Calculated properties

Within r²SCAN, KPd3Si2 in P6/mmm is found to have a ΔE_f of -0.51 eV atom⁻¹.

Within PBEsol, Li2SO4 in I-42m is found to have a ΔE_f of -1.97 eV atom⁻¹. Experiment gives Li2SO4 (P21/c) a formation enthalpy of -1434 kJ/mol (298 K).

Within HSE06+D3, ZnIn2Se4 in #156 is found to have a ΔE_f of -0.64 eV atom⁻¹.

Within PBEsol, CaTaN2 in #227 is found to have a ΔE_f of -1.38 eV atom⁻¹. In experiments on CaTaN2 (R-3m), the formation enthalpy is -643.7 kJ/mol (powder, high-temperature oxide melt drop solution calorimetry).

Within r²SCAN, LaIrSbO in #129 is found to have a ΔE_f of -1.92 eV atom⁻¹.

TlFeO2 in #122 was studied in r2SCAN+rVV10, where its ΔE_f equals -1.34 eV atom⁻¹.

PmInSe2 in #166 was studied in r²SCAN, where its ΔE_f equals -1.50 eV atom⁻¹.

Within r2SCAN+rVV10, Pt7Cu2AgAlO2 in #160 is found to have a ΔE_f of -0.72 eV atom⁻¹.

Li3ClF6 in #8 was studied in HSE06, where its ΔE_f equals -1.99 eV atom⁻¹.

Ca2Pt2Al in #15 was studied in r²SCAN, where its ΔE_f equals -1.09 eV atom⁻¹.

CuSi2P3 in #44 was studied in r²SCAN, where its ΔE_f equals -0.27 eV atom⁻¹.

Rb3SnSbH2 in #160 was studied in r2SCAN+rVV10, where its ΔE_f equals -0.33 eV atom⁻¹.